| Compound | Space group | Case | Functional | Computed band gap [eV] | observed |
|---|---|---|---|---|---|
| Au3In | - | (100) thin film, approximately 7 Å thick | r²SCAN | 0.00 | - |
| AlN (10-10) surface | - | 10.8 Å thin film | HSE06@PBE | 3.86 | bulk AlN (wurtzite, P63mc): band gap 6.2 eV (298 K) |
| KNaF2 | R-3m | - | HSE06@PBE | 8.35 | - |
| Li2O | Fm-3m | - | LDA (VWN) | 4.80 | optical gap 6.6 eV (optical absorption) |